Within HSE06, monoclinic Ga2AlP3 (No. 9) is found to have a calculated band gap of 2.29 eV.
monoclinic Ra3SnSi3Se (No. 9) was studied in r2SCAN+rVV10, where its shear modulus equals 21 GPa and its E equals 52 GPa.
monoclinic ScTi5N3 (No. 10) was studied in r²SCAN, where its cell volume per atom equals 12.8 Å³ per atom.
trigonal Zn4Ta2O9 (No. 165) was studied in the study of doping limits (r2SCAN, against HSE06's band edges), where its CBM energy minus n-type Fermi-level pinning energy equals 0.96 eV and its p-type dopability limit above the valence band edge equals 1.66 eV.
Within r²SCAN, Eu3Sc4O9 (R3) is found to have a formation energy of -3.51 eV atom⁻¹.
Within HSE06, orthorhombic Tl2HfO3 (No. 62) is found to have a calculated band gap of 2.65 eV.
La4Sc4AsSe10Br (P1) was studied in r²SCAN, where its shear modulus equals 30 GPa and its E equals 78 GPa.
Within r2SCAN+rVV10, trigonal LiPb4GdTh6Cl36 (No. 143) is found to have a shear modulus of 8 GPa and an E of 22 GPa.
The (111) face of tetragonal PtHg (No. 123) was studied in r²SCAN, where its workfunction equals 4.49 eV.
The (11-21) face of hexagonal Ba3HfSnSe4S3 (No. 173) was studied in r2SCAN+rVV10, where its surface energy σ equals 0.60 J/m^2.
Within r²SCAN, orthorhombic ordered Sc0.25Ga0.75N (No. 31) is found to have a cell volume per atom of 12.1 Å³ per atom.
Within r2SCAN+rVV10, tetragonal GeSeS (No. 142) is found to have a B0 of 18 GPa.
Within r²SCAN, the (001) face of monoclinic Hf6PtC4Cl3 (No. 12) is found to have a surface energy σ of 0.14 J/m^2.
Within r2SCAN+rVV10, trigonal CsPd3Rh3Te12 (No. 162) is found to have a total magnetic moment per atom of 0.00 μ_B/atom.
Within r²SCAN, monoclinic BiAsO4 (bismuth orthoarsenate) (No. 15) is found to have a formation energy of -1.28 eV atom⁻¹. Measurements on BiAsO4 (phase not stated) find a formation enthalpy of -795.21 kJ/mol (298.15 K).
Within r²SCAN, monoclinic In2Zr6P3S6 (No. 12) is found to have a formation energy of -1.49 eV atom⁻¹.
Within r2SCAN+rVV10, AlTaMoO6 (Cmmm) is found to have a cell volume per atom of 10.5 Å³ per atom.
tetragonal Ti2Pd9Sb (No. 123) was studied in r²SCAN, where its B0 equals 182 GPa.
hexagonal KSc9Zr4O2 (No. 187) was studied in r²SCAN (remark: the magnetic order is undecided), where its total magnetic moment per atom equals 0.19 μ_B/atom.
Within HSE06, rhombohedral ordered SnSe0.75S0.25 (No. 166) is found to have a calculated direct gap Eg^dir of 0.41 eV and a calculated band gap with SOC of 0.37 eV. When SnSe0.75S0.25 (alloy, Pnma) is measured, the band gap is 0.94 eV (300 K) and the band gap is 0.99 eV (77 K).
Within r2SCAN+U, ZnV2O4 (I41/a) is found to have a cell volume per atom of 10.6 Å³ per atom. Experiment gives ZnV2O4 (Fd-3m) a volume of 10.62 Å³/atom (diffraction).
Within r²SCAN, triclinic Ca13Pb2Ti15Tc2O48 (No. 1) (remark: the magnetic order is undecided) is found to have a highest magnetic moment on any atom of 0.90 Bohr magnetons and a magnetic energy difference ΔE = E_other − EFM (lowest-energy other order) of 0.0 meV per magnetic atom.
Within r2SCAN+rVV10, cubic Cs2NaAsO3 (No. 198) is found to have a cell volume per atom of 24.2 Å³ per atom.
Within r²SCAN, trigonal KY2Pt6 (No. 164) is found to have a cell volume per atom of 19.1 Å³ per atom.